Simulation summary

When NbSnS2Se2 (No. 2) is calculated with r2SCAN+D3(BJ), the average volume per atom is 23.5 A^3/atom.

We ran DFT-r2SCAN on zinc aluminum selenide (No. 121) and found that its average volume per atom is 24.0 A^3/atom. In experiments on ZnAl2Se4 (I-4), the volume is 23.58 Å³/atom (diffraction).

When Sc6HfZr (No. 25) is calculated with DFT (LDA), the average volume per atom is 21.9 A^3/atom.

When strontium tungstate (No. 13) is calculated with PET-OMat-S (machine-learned potential), the average volume per atom is 14.8 A^3/atom.

We ran DFT-PBEsol on HfTi3Mo4N4 (I4mm) and found that its average volume per atom is 12.0 A^3/atom.

When Ir3CoSi2 (Pmc21) is calculated with DFT-PBEsol, the average volume per atom is 12.7 A^3/atom.

We ran DFT-HSE06 on germanium (No. 166) (remark: doubtful) and found that its average volume per atom is 19.1 A^3/atom. In experiments on Ge (Fd-3m), the volume is 22.63 Å³/atom (diffraction).

We ran DFT-PBEsol on Au5Cu (No. 189) and found that its average volume per atom is 16.2 A^3/atom.

When InAl4N4As (I-4) is calculated with DFT-r2SCAN, the average volume per atom is 13.3 A^3/atom.

We ran DFT-r2SCAN on In3GaSb4 (No. 38) and found that its average volume per atom is 35.5 A^3/atom.

When B2AsP (Pmc21) is calculated with DFT-r2SCAN, the average volume per atom is 12.6 A^3/atom.

When Sr2Zn3O5 (Immm) is calculated with r2SCAN+D3(BJ), the average volume per atom is 12.7 A^3/atom.